First-principles data

At the PET-OMat-S (machine-learned potential) level, In4BSb5 (space group R3m) shows a G$_{VRH}$ of 16.99 GPa, a Young's modulus (Voigt–Reuss–Hill average) of 44.93 GPa, a C11 of 61.39 GPa, a C12 of 33.32 GPa, a C13 of 26.30 GPa and a C33 of 85.12 GPa.
At the PBE+D3(BJ) level, Ga3B3N5As (space group P3m1) (-1.6% biaxial strain in the (0001) plane) shows a lattice parameter a of 2.756 angstrom, a lattice constant c of 17.59 angstrom, a D$_{calc}$ of 5.545 g/cm³, an average nearest-neighbor distance ⟨d$_{NN}$⟩ of 1.746 angstrom, a distance from arsenic to the closest atom in its first coordination shell of 2.445 angstrom and a maximum first-shell As–neighbour separation r$_{max}$ of 2.445 angstrom.
According to PBEsol, Ge3SSe2 (space group I4/mmm) has an average volume per atom of 21 Å³/atom.
At the PBEsol level, WTiSi$_{2}$ (space group Pmc2$_{1}$) ([001] axis strained uniaxially by +1%) shows a lattice parameter a of 3.901 angstrom, a cell length b of 4.811 angstrom, a lattice constant c of 6.052 angstrom, a D$_{calc}$ of 8.417 g/cm³, an average nearest-neighbor distance ⟨d$_{NN}$⟩ of 2.478 angstrom and a distance from tungsten to the closest atom in its first coordination shell of 2.504 angstrom.
According to RPBE, In$_{4}$SbAs$_{3}$ (space group P-43m) has an average volume per atom of 33 Å³/atom.
According to PBEsol, HfTiO4 (space group Pmmm) has a lattice parameter a of 3.087 angstrom, a cell length b of 6.638 angstrom, a lattice constant c of 6.677 angstrom, a D$_{calc}$ of 7.048 g/cm³ and an average nearest-neighbor distance ⟨d$_{NN}$⟩ of 1.995 angstrom. In experiments on HfTiO4 (Pbcn), the density is 7.21 g/cm³.
At the PBEsol level, Co$_{6}$GeSi$_{5}$ (space group Pmm2) ([001] axis strained uniaxially by -1.5%) shows an average volume per atom of 11 Å³/atom.
At the rigid-ion Morse (force field) level, CoZnO$_{2}$ (space group Cm) (-2.25% biaxial strain parallel to (001)) shows an average volume per atom of 12 Å³/atom.
According to PBE, Y3InN4 (space group R-3m) has a formation energy from the elements of -1.2 eV atom⁻¹.
At the PET-OMat-S (machine-learned potential) level, CaMn$_{2}$SbBi (space group P3m1) ([11-20] axis strained uniaxially by +1.6%) shows an average volume per atom of 27 Å³/atom.
According to TPSS, C15 Laves phase BaPd$_{2}$ (space group Fd-3m) (+2.4% equibiaxial strain in (001), other strain components zero) (remark: doubtful) has a DOS near E$_{F}$ (about ±0.2 eV) of 0.241 states/eV per atom.
At the PBE level, Fe$_{3}$Ir$_{4}$Ni$_{2}$Si$_{3}$ (space group P-3m1) (remark: doubtful: the average over energy may be far from the value at the Fermi level itself, and can even change the other way) shows a DOS near E$_{F}$ (about ±0.4 eV) of 0.792 states/eV per atom.
At the B3PW91 level, SnSSe (space group P6$_{3}$mc) (-0.8% biaxial strain parallel to (0001)) shows a computed energy gap of 1.6 eV. Measurements on SnSSe (alloy, P-3m1) find a band gap of 1.59 eV (nanostructure, diffuse reflectance).
According to PBE, zinc silicon nitride (space group P3m1) has a C13 of 78.95 GPa, a C33 of 369.3 GPa and a C44 of 72.32 GPa.
According to HSE06@PBE, KAs$_{4}$O$_{6}$I (space group P6/mmm) (+1% biaxial strain parallel to (0001)) has a computed energy gap of 3.2 eV.
According to r2SCAN+rVV10, cubic LaTiO3 (space group Pm-3m) (-1.2% biaxial strain in the (001) plane) has a DOS near E$_{F}$ (about ±0.2 eV) of 0.391 states/eV per atom, an E$_{strain}$ of 3.944 meV/atom and an average in-plane stress (tensile positive) of -4.523 GPa.
At the PET-OMat-S (machine-learned potential) level, CoNiGe$_{4}$ (space group R-3m) (remark: without LO-TO splitting) shows a highest Γ-point phonon frequency of 231 cm-1.
According to r2SCAN+D3(BJ), β-K$_{2}$Hg$_{3}$Sn$_{2}$S$_{8}$ has an average volume per atom of 27 Å³/atom. Experiment gives K2Hg3Sn2S8 (Aea2) a volume of 27.20 Å³/atom (293 K, diffraction).
According to PET-OMAD-S (machine-learned potential), Ga2AlN3 (space group Cm) (-4.5% biaxial strain in the (100) plane) has an E$_{strain}$ of 50.70 meV/atom and an average in-plane stress (tensile positive) of -16.97 GPa.
According to r2SCAN, Ta$_{2}$W$_{3}$Ge$_{2}$Si$_{8}$ (space group Fmm2) (+3% biaxial strain parallel to (001)) has a maximum first-shell Ta–neighbour separation r$_{max}$ of 2.741 angstrom and an out-of-plane strain normal to (001) of -1.014 %.
At the PBE level, Ti$_{2}$SeS (space group Pmm2) shows an average volume per atom of 16 Å³/atom.
According to PBE, Sr2LaRuO6 (space group R-3, no. 148) has a maximum spin magnetic moment on a single atom of 1.563 μB.
According to PBE, Zr3PtS8 (space group R-3m) has an average volume per atom of 23 Å³/atom.
According to LDA, Th$_{2}$BiN$_{2}$ (space group I4/mmm) (1 GPa) has a DOS near E$_{F}$ (about ±0.2 eV) of 0.170 states/eV per atom.